First-principles data

## 1T-HfSe2 in P-3m1, -1.5% [11-20] uniaxial strain
PET-OMat-S+D3(BJ) (machine-learned potential) results
remark: without LO-TO splitting
top zone-centre optical mode: 223 cm^-1

## BaSe3 in P-42_1m
PET-OMAD-S (machine-learned potential) results
remark: without LO-TO splitting
top zone-centre optical mode: 245 cm^-1

## BiAl2As in P-4m2
PBE results
remark: without LO-TO splitting
top zone-centre optical mode: 330 cm^-1

## YSc2B3N6 in C2
PET-OMat-S (machine-learned potential) results
remark: without LO-TO splitting
top zone-centre optical mode: 1651 cm^-1

## rocksalt NaCl in Fm-3m
PBEsol results
remark: without LO-TO splitting
top zone-centre optical mode: 168 cm^-1
experiment: NaCl (Fm-3m): highest zone-centre phonon 164 cm⁻¹ (film, far-infrared transmission)

## Al2SrTe4 in I422
PET-OMat-S (machine-learned potential) results
remark: without LO-TO splitting
top zone-centre optical mode: 339 cm^-1

## omega-Ti, +1.6% biaxial strain parallel to (11-20), zero out-of-plane strain
LDA results
remark: without LO-TO splitting
top zone-centre optical mode: 216 cm^-1

## RuZrPb2O6 in C2/m
SevenNet-0 (machine-learned potential) results
remark: without LO-TO splitting
top zone-centre optical mode: 677 cm^-1

## In3Al3PSb5 in P3m1
PET-MAD-S 1.6 (machine-learned potential) results
remark: without LO-TO splitting
top zone-centre optical mode: 358 cm^-1

## purple plague (Al2Au) in Fm-3m
EAM (force field) results
remark: without LO-TO splitting
top zone-centre optical mode: 191 cm^-1

## TiZrN2 in P4/mmm, under an applied pressure of 3 GPa
PET-OMAD-S (machine-learned potential) results
remark: without LO-TO splitting
top zone-centre optical mode: 590 cm^-1

## cubic CaRbF3
PBEsol results
remark: without LO-TO splitting
top zone-centre optical mode: 408 cm^-1

## BiTeCl in P63mc, +1.5% uniaxial strain along [0001]
rVV10 results
remark: without LO-TO splitting
top zone-centre optical mode: 186 cm^-1

## B3 ZnO, (111) biaxial strain, ε = -2%
PBE results
remark: without LO-TO splitting
top zone-centre optical mode: 383 cm^-1
experiment: ZnO (P63mc): highest zone-centre phonon 552 cm⁻¹ (the silent B1 mode, at 10 K, by inelastic neutron scattering, on a single crystal)

## α-MgCl2 in R-3m, (0001) biaxial strain, ε = -1.2%
MACE-MPA-0+D3(BJ) (machine-learned potential) results
remark: without LO-TO splitting
top zone-centre optical mode: 335 cm^-1

## Cd2Hg2S3Se in P3m1, +1% biaxial strain in the (10-10) plane
Stillinger-Weber (force field) results
remark: without LO-TO splitting
top zone-centre optical mode: 365 cm^-1